crystal & space group & case & method & remark & result & experiment \\
\hline
WTiO4 & #47 & - & DFT-PBEsol & - & atomic volume 10.8 Å³ per atom & - \\
HfTa2TiO8 & #35 & - & DFT (r2SCAN) & - & net magnetic moment μ 0.15 μ_B/atom & - \\
FeNiGe & #194 & - & PW91 & not the ground state & density of electronic states g(E) within roughly 0.2 eV on either side of the Fermi level 1.041 states/eV per atom; spin polarisation near the Fermi level -52.86 %; maximum local spin moment 2.103 μB & - \\
TaZr2NbO8 & P-4m2 & at 2.5 GPa & DFT-PBEsol & - & volumetric strain -1.202 % & - \\
indium (In) & #221 & - & MS2 & - & density of electronic states g(E) within roughly 0.2 eV on either side of the Fermi level 0.514 states/eV per atom & - \\
Sr3GeSe & #156 & - & MACE-MPA-0 (machine-learned potential) & - & elastic modulus C11 41.06 GPa; elastic modulus C12 28.32 GPa; elastic modulus C13 5.51 GPa; elastic modulus C33 22.90 GPa; elastic modulus C44 -35.17 GPa & - \\
MgPbZr2S6 & #25 & (100) biaxial strain, ε_∥ = +1%, ε_⊥ = 0 & DFT-PBEsol & - & E_strain 1.476 meV atom⁻¹; average in-plane stress (σ_xx + σ_yy)/2 (tensile > 0) 0.854 GPa & - \\
Ag3Sb & #221 & - & PET-OMat-S (machine-learned potential) & - & atomic volume 19.7 Å³ per atom & Ag3Sb (Pmm2): volume = 18.69 Å³/atom (diffraction) \\
In3GaTe2Se2 & - & sheet, -1% uniaxial strain in its plane, at right angles to a shortest lattice vector & hybrid DFT (HSE06) & doubtful & ionization potential (IP) 6.10 eV & - \\
Sr2HfSnO6 & P4/mmm & at 4 GPa & HSE06@PBE & - & calculated VBM–CBM gap 4.80 eV & - \\
Be2PdZnAl2 & #6 & - & PET-OMat-S (machine-learned potential) & - & frequency of the lowest Γ-point optical mode (negative values denote imaginary frequencies) -135.0 cm⁻¹ & - \\
MgCu2SiO4 & P-3m1 & at 2 GPa & rigid-ion Morse (force field) & - & atomic volume 10.8 Å³ per atom & - \\
CdHgCl2Br2 & #6 & - & PBE+D3(BJ) & - & density 5.424 g/cc; mean nearest-neighbour distance 2.711 Å & - \\
4H-silicon carbide & #186 & initially P63mc & hybrid DFT (HSE06) & - & calculated direct gap E_g,dir 4.363 eV & SiC (3C, F-43m): smallest direct gap = 6.0 eV (298 K) \\
In2PAs & #160 & +2.4% (11-20) biaxial strain & DFT-PBE & - & lattice constant a 4.356 Å; cell parameter along the c axis 21.55 Å; density 4.812 g/cc; mean nearest-neighbour distance 2.636 Å; shortest bond length from In to its first coordination sphere 2.625 Å; longest In–X distance (X = first-shell neighbor) 2.722 Å & - \\
antimony tribromide (SbBr3) & #12 & - & HSE06@PBE & - & calculated VBM–CBM gap 2.90 eV & - \\
1T-TiTe2 & P-3m1 & -1.2% uniaxial strain along [1-100] & PBE+D3(BJ) & - & density of electronic states g(E) within roughly 0.2 eV on either side of the Fermi level 0.477 states/eV per atom; average electron speed at the Fermi level 4.643 10⁵ m/s; E_strain 0.958 meV atom⁻¹; σ_uniaxial (tensile > 0) -0.947 GPa & - \\
CsTe2Se6 & #166 & - & rSCAN & doubtful: it includes the strain energy of another functional's geometry & formation energy per atom -0.08 eV atom⁻¹ & - \\
SbBr4 & #65 & - & DFT-PBE & - & calculated VBM–CBM gap 0.00 eV & - \\
Zn5S2SeTe2 & #22 & - & HSE06@PBE & - & calculated VBM–CBM gap 1.73 eV & - \\
RbVFeF7 & #63 & - & DFT (r2SCAN) & - & maximum local spin moment 3.980 μB & - \\
CaNiO2 & #166 & - & MACE-MPA-0 (machine-learned potential) & - & VRH shear modulus G 88.82 GPa; E_Hill 221.6 GPa; elastic modulus C11 270.0 GPa; elastic modulus C12 104.2 GPa; elastic modulus C13 71.26 GPa; elastic modulus C33 282.5 GPa & - \\
sinoite (disilicon dinitride oxide) & - & +2% uniaxial deformation along [001] & PBEsol+D3(BJ) & - & E_strain 4.327 meV atom⁻¹; σ_uniaxial (tensile > 0) 5.933 GPa & - \\
CoZn5O6 & P3m1 & - & DFT-PBEsol & - & lattice constant a 3.223 Å; cell parameter along the c axis 15.70 Å; density 5.668 g/cc; mean nearest-neighbour distance 1.965 Å; shortest bond length from Co to its first coordination sphere 1.947 Å; longest Co–X distance (X = first-shell neighbor) 1.958 Å & - \\